{"formula": "TiNb2MoN4(11-20) surface", "sg": "P-6m2", "case": "t_film = 4.4 Å", "xc": "DFT (r2SCAN)", "remark": "doubtful: it includes the strain energy of another functional's geometry", "surface energy σ [J/m^2]": 2.56}
{"formula": "Co8GeSi7", "sg": "R3", "case": "Pt substituting for Co (site 4 of 4), 1 in 16", "xc": "AM05", "remark": "doubtful: it includes the strain energy of another functional's geometry", "substitution energy [eV]": 0.66}
{"formula": "AlIn3P4", "sg": "P-43m", "case": "neutral P interstitial, 32-atom cell", "xc": "hybrid DFT (HSE06)", "calculated largest energy gap near the Fermi level [eV]": 0.888, "calculated gap between the highest occupied and lowest unoccupied levels [eV]": 0.888, "total spin magnetic moment of the cell [μ_B]": 1, "maximum site-projected spin moment [μ_B]": 0.247, "measured": "AlIn3P4 (alloy, P63mc): band gap = 2.05 eV (nanostructure, 300 K, cathodoluminescence)"}
{"formula": "TiWAl", "sg": "Fmm2", "xc": "PET-OMat-S (machine-learned potential)", "Voigt–Reuss–Hill shear modulus [GPa]": 71.61, "Hill-averaged Young's modulus [GPa]": 186.2}
{"formula": "In4Se3S", "sg": "Pmn21", "case": "sheet, 1 layer", "xc": "PBE+D3(BJ)", "CBM effective mass [m₀]": 0.20}
{"formula": "wurtzite Si0.5Ge0.5", "sg": "P63mc", "case": "antimony replacing silicon (Sb_Si), substituted fraction x = 1/18", "xc": "DFT (LDA)", "cell length a [Å]": 3.913, "lattice parameter c [Å]": 6.409, "average distance from the dopant site to its 4 nearest neighbors [Å]": 2.605, "change in average atomic volume [%]": 1.603}
{"formula": "PdNiGeSi", "sg": "Pmc21", "case": "platinum replacing nickel (Pt_Ni), substituted fraction x = 1/8", "xc": "revPBE", "remark": "doubtful: it includes the strain energy of another functional's geometry", "substitution energy [eV]": -0.28}
{"formula": "gallium monoselenide (GaSe)", "sg": "P63/mmc", "case": "(11-20)-oriented surface, t_film = 5.8 Å", "xc": "AM05", "WF [eV]": 4.95, "measured": "GaSe (P-6m2): work function = 5.2 eV (ultraviolet photoemission in ultrahigh vacuum)"}
{"formula": "AlP", "sg": "I-4m2", "case": "under -0.8% of biaxial strain in the (001) plane", "xc": "DFT (PBE)", "calculated largest energy gap near the Fermi level [eV]": 1.561, "calculated gap between the highest occupied and lowest unoccupied levels [eV]": 1.561, "measured": "unstrained AlP (F-43m): band gap = 2.4 eV (300 K)"}
{"formula": "BeAlGaO4", "sg": "P21/m", "xc": "DFT (r2SCAN)", "harmonic average of the effective mass of holes over crystal directions [m₀]": 2.625, "mixing energy relative to BeGa2O4 and BeAl2O4 in the P21/m structure [meV atom⁻¹]": 6.259}
{"formula": "MgCdSTe", "sg": "R3m", "xc": "DFT (LDA)", "calculated Eg [eV]": 0.60}
{"formula": "NiCuAl2", "sg": "Imm2", "xc": "PET-OMat-S (machine-learned potential)", "lowest optical phonon frequency at Γ (imaginary shown as negative) [cm^-1]": 135.8}
{"formula": "ordered Mg0.5Cd0.5I2", "sg": "P21/m", "xc": "PBE+D3(BJ)", "CBM effective mass [m₀]": 0.31}
{"formula": "AgCoAlO3", "sg": "Imm2", "xc": "DFT (r2SCAN)", "remark": "not the ground state", "maximum site-projected spin moment [μ_B]": 2.443}
{"formula": "ordered Sr0.5Ca0.5(1 0 1) surface", "sg": "P4/mmm", "case": "t_film = 13.4 Å", "xc": "SCAN", "WF [eV]": 2.86}
{"formula": "InTiF4(1 1 0) surface", "sg": "P-43m", "case": "t_film = 7.2 Å", "xc": "DFT (PBE)", "IP [eV]": 3.10}
{"formula": "Be2B", "case": "(111) film, about 11 Å thick, with Ti for the outermost Be", "xc": "DFT (PBE)", "WF [eV]": 3.83}
{"formula": "SnGeSi2O8", "sg": "Imm2", "xc": "DFT (PBEsol)", "harmonic average of the effective mass of holes over crystal directions [m₀]": 1.314, "Voigt–Reuss–Hill shear modulus [GPa]": 127.6, "Hill-averaged Young's modulus [GPa]": 324.5, "largest normal-mode wavenumber at the simulation cell's Brillouin-zone center [cm^-1]": 880.6}
{"formula": "CoPt", "sg": "P2/m", "xc": "DFT (PBEsol)", "shortest interatomic distance [Å]": 2.557}
{"formula": "D019 Ti3Ga", "sg": "P63/mmc", "case": "lead replacing gallium (Pb_Ga), substituted fraction x = 1/6", "xc": "WC", "calculated gap between the highest occupied and lowest unoccupied levels [eV]": 0.000}
{"formula": "NaCl-type hafnium(IV) carbide(1 1 0) surface", "case": "t_film = 8.2 Å", "xc": "DFT (PBE)", "electronic DOS in a window of about ±0.2 eV centered on the Fermi energy [states/eV per atom]": 0.413}
{"formula": "orthorhombic InS", "sg": "Pnnm", "case": "(001) surface, 3.9 Å film", "xc": "DFT (PBEsol)", "electron affinity (EA) [eV]": 4.15}
{"formula": "HfNb3N4", "sg": "Pm-3m", "xc": "DFT (PBEsol)", "volumetric mass density [g/cm3]": 9.949, "avg. NN distance rNN [Å]": 2.204, "cell length a [Å]": 4.408, "average distance between Hf and its 6 nearest neighbours [Å]": 2.204, "average distance between Nb and its 6 nearest neighbours [Å]": 2.204}
{"formula": "aluminium (Al)", "xc": "DFT (r2SCAN)", "electronic DOS in a window of about ±0.4 eV centered on the Fermi energy [states/eV per atom]": 0.382}